Calculated properties

* KTbS2 (R-3m): rev-vdW-DF2 average volume per atom 25.6 Å³ per atom [experiment: volume 25.94 Å³/atom (295 K, diffraction)]
* orthorhombic Hf2CuGe4 (1 7 0) surface (Cmcm): DFT (r2SCAN) WF 4.39 eV
* KLaSiS4 (P21), (001) surface: RPBE (remark: relaxed again to a volume 11% larger than its try's) H adsorption energy (RPBE) 2.03 eV
* monoclinic HfTiSi4O12 (C2): hybrid DFT (HSE06) net magnetization 0.00 Bohr magnetons per atom
* tetragonal In2SnSe (I-42d): the study of doping limits (r²SCAN+rVV10, against HSE06's band edges) lowest Fermi level attainable by p-type doping, referenced to the VBM 0.12 eV
* pyrite-type ZnSe2: DFT (PBEsol) (remark: with most of the surface rearranged) ⟨γ⟩_Wulff 0.294 J/m², proportion of the equilibrium particle surface occupied by the dominant facet type 55 %, particle flatness (Wulff model) 1, elongation of the equilibrium morphology 1, degree of sphericity of the equilibrium crystal habit 0.91, formation energy ΔEf for a 5 nm crystallite -0.291 eV per atom
* wurtzite-stannite Cu2ZnGeS4 (Pmn21): an optimally tuned hybrid (PBE-based) tuned short-range Hartree–Fock exchange fraction 24.3 %, ⟨r²⟩ − ⟨r⟩² of the Wannier function used for tuning 4.06 Å²
* tetragonal Li2Ag6Al (1 0 1) surface (P42/mnm): DFT (r2SCAN) WF 3.78 eV
* orthorhombic Y2Mo3O12 (Pba2): r²SCAN+U net magnetization 0.00 Bohr magnetons per atom
* wurtzite CdTe, point defect Ag_{i}: r²SCAN+rVV10 relaxation volume of one Ag interstitial 14.1 Å3, net cell magnetic moment change ΔM for one added Ag atom 0.00 μ_B
* rhombohedral ordered Ga0.5Al1.5O3 (R-3), point defect F_{i}: DFT (r2SCAN) (remark: with the framework broken) binding energy of an extra fluorine atom to the host lattice -2.82 eV
* USe2Cl2 (C2/m): r²SCAN+rVV10 maximum local magnetic moment 1.98 μ_B, saturation magnetisation μ_0M_s 0.00 T, min(E_non-FM) − EFM -4 meV per magnetic atom